Relaxed structures from a DFT study of Gd on Hf's site in HfSiO4 (I41/amd)

They can include metastable forms and reference structures, such as a clean host or a free molecule. Learned potentials proposed many of the starting structures, and made any amorphous part.

A periodic cell (GdHf15O64Si16, charge -1), relaxed in DD-RSH-CAM:
96
Lattice="6.5812 -6.5812 5.9708 6.5812 6.5812 5.9708 -6.5812 -6.5812 5.9708" pbc="T T T"
O -1.211 -1.646 2.666
O 1.211 -1.646 2.666
Si 0 -1.646 3.731
Hf 3.294 1.647 3.733
O 3.267 -2.851 4.137
O 3.268 -0.441 4.137
O 0 -2.857 4.795
O 0 -0.436 4.796
Hf 0.001 -4.931 5.235
Si 3.221 -1.646 5.213
O -4.49 -4.939 5.635
O -2.085 -4.933 5.646
O 2.085 -4.933 5.647
O 4.491 -4.938 5.636
O 2.085 1.64 5.647
O 4.491 1.646 5.636
O 2.006 -1.646 6.267
O 4.36 -1.646 6.324
Si -3.292 -4.935 6.716
Si 3.293 -4.935 6.717
Hf 0.001 -1.647 6.726
Gd 6.58 -1.646 6.715
Si 3.293 1.642 6.716
Hf 6.581 4.935 6.707
O 0 -6.138 7.146
O 6.582 -3.868 7.109
O 0 -3.733 7.131
O 6.582 0.576 7.108
O 6.582 -6.221 7.165
O 6.582 2.93 7.166
O -3.294 -6.142 7.786
O 3.295 -6.143 7.786
O -3.289 -3.737 7.797
O 3.289 -3.736 7.797
O 3.289 0.444 7.797
O 3.295 2.85 7.786
Hf -3.296 -8.228 8.2
Hf 3.296 -8.228 8.198
Si 6.581 -5.006 8.22
Si 0.001 -4.93 8.213
Hf 3.294 -1.646 8.208
Si 6.582 1.714 8.219
O -1.211 -8.228 8.588
O 1.212 -8.228 8.589
O -1.206 -1.646 8.631
O 1.207 -1.646 8.632
O 5.321 -1.646 8.755
O 7.842 -1.646 8.755
O 5.377 -4.96 9.296
O 7.786 -4.961 9.296
O -1.213 -4.912 9.273
O 1.213 -4.912 9.274
O 5.377 1.668 9.296
O 7.786 1.667 9.296
Si 0 -8.228 9.66
Hf 3.288 -4.935 9.7
Si 0 -1.646 9.702
Si 6.582 -1.646 9.744
Hf 3.289 1.642 9.701
Hf 9.874 1.643 9.703
O 3.315 -9.432 10.107
O 3.314 -7.023 10.108
O 3.266 -2.859 10.13
O 9.897 -2.86 10.13
O 3.266 -0.433 10.13
O 9.897 -0.433 10.129
O 0 -9.488 10.648
O 0.001 -6.966 10.648
O 0 -2.853 10.772
O 6.581 -2.858 10.815
O 0.001 -0.44 10.772
O 6.581 -0.435 10.815
Hf -0.001 -11.515 11.194
Si 3.361 -8.228 11.184
Hf -0.001 -4.94 11.194
Hf 6.582 -4.943 11.205
Si 3.284 -1.646 11.19
Si 9.879 -1.646 11.19
O 2.091 -4.935 11.606
O 4.496 -4.941 11.617
O 4.576 -8.227 12.238
O 2.222 -8.228 12.296
O 2.087 -1.646 12.273
O 4.492 -1.646 12.258
O 8.671 -1.646 12.257
O 11.076 -1.646 12.272
Si 3.289 -4.939 12.687
Hf 6.582 -1.646 12.688
O 6.582 -6.141 13.102
O 6.581 -3.736 13.117
O 3.292 -6.137 13.768
O 3.287 -3.732 13.757
Hf 3.289 -8.228 14.181
Si 6.582 -4.943 14.184
O 5.368 -4.962 15.244
O 7.795 -4.961 15.245

A periodic cell (GdHf15O64Si16, net moment 1 μB), relaxed in DD-RSH-CAM with forces of up to 0.15 eV/Å left:
96
Lattice="6.5812 -6.5812 5.9708 6.5812 6.5812 5.9708 -6.5812 -6.5812 5.9708" pbc="T T T"
O -1.207 -1.665 2.66
O 1.208 -1.665 2.66
Si 0 -1.645 3.729
Hf 3.277 1.639 3.715
O 3.285 -2.85 4.138
O 3.269 -0.438 4.132
O 0 -2.866 4.783
O 0 -0.435 4.793
Si 3.231 -1.642 5.211
Hf 0 -4.933 5.273
O -4.497 -4.943 5.631
O -2.087 -4.934 5.646
O 2.088 -4.935 5.646
O 4.498 -4.943 5.631
O 2.113 1.644 5.633
O 4.545 1.6 5.684
O 2.014 -1.65 6.262
O 4.372 -1.619 6.324
Si -3.297 -4.935 6.713
Si 3.298 -4.935 6.712
Gd 6.582 -1.751 6.704
Hf 0 -1.638 6.714
Si 3.303 1.637 6.722
Hf 6.582 4.953 6.698
O 0.001 -6.13 7.144
O 6.582 -3.895 7.103
O 0.001 -3.729 7.126
O 6.582 2.91 7.129
O 6.582 -6.233 7.171
O 6.581 0.543 7.214
O -3.299 -6.14 7.785
O 3.3 -6.14 7.785
O -3.302 -3.737 7.793
O 3.302 -3.737 7.793
O 3.291 0.445 7.807
O 3.295 2.849 7.785
Hf -3.291 -8.228 8.198
Hf 3.292 -8.228 8.198
Si 6.582 -5.024 8.224
Si 0 -4.923 8.202
Hf 3.289 -1.648 8.208
Si 6.582 1.848 8.296
O -1.209 -8.214 8.591
O 1.21 -8.214 8.591
O -1.206 -1.635 8.62
O 1.206 -1.635 8.62
O 5.327 -1.639 8.738
O 7.837 -1.639 8.739
O 5.379 -4.964 9.297
O 7.784 -4.964 9.298
O -1.209 -4.902 9.27
O 1.21 -4.902 9.27
O 5.362 1.692 9.289
O 7.801 1.691 9.289
Si 0 -8.217 9.665
Hf 3.305 -4.942 9.687
Si 0 -1.634 9.685
Si 6.582 -1.637 9.737
Hf 3.262 1.644 9.709
Hf 9.902 1.644 9.709
O 3.297 -9.431 10.108
O 3.313 -7.019 10.103
O 3.255 -2.871 10.134
O 9.908 -2.871 10.133
O 3.267 -0.438 10.127
O 9.896 -0.438 10.126
O 0 -9.494 10.64
O 0 -6.969 10.68
O 0 -2.849 10.748
O 6.582 -2.851 10.807
O 0 -0.439 10.767
O 6.582 -0.422 10.806
Hf 0.001 -4.908 11.101
Hf 0 -11.528 11.181
Si 3.351 -8.223 11.181
Hf 6.581 -4.936 11.204
Si 3.284 -1.651 11.189
Si 9.88 -1.651 11.189
O 4.469 -4.937 11.604
O 2.037 -4.981 11.655
O 4.568 -8.232 12.232
O 2.21 -8.2 12.295
O 2.083 -1.651 12.269
O 11.08 -1.652 12.269
O 4.492 -1.648 12.257
O 8.672 -1.647 12.257
Si 3.279 -4.944 12.693
Hf 6.582 -1.645 12.687
O 6.582 -6.132 13.086
O 6.582 -3.733 13.107
O 3.291 -6.137 13.778
O 3.287 -3.733 13.756
Hf 3.293 -8.229 14.178
Si 6.582 -4.94 14.173
O 5.375 -4.967 15.239
O 7.789 -4.967 15.239
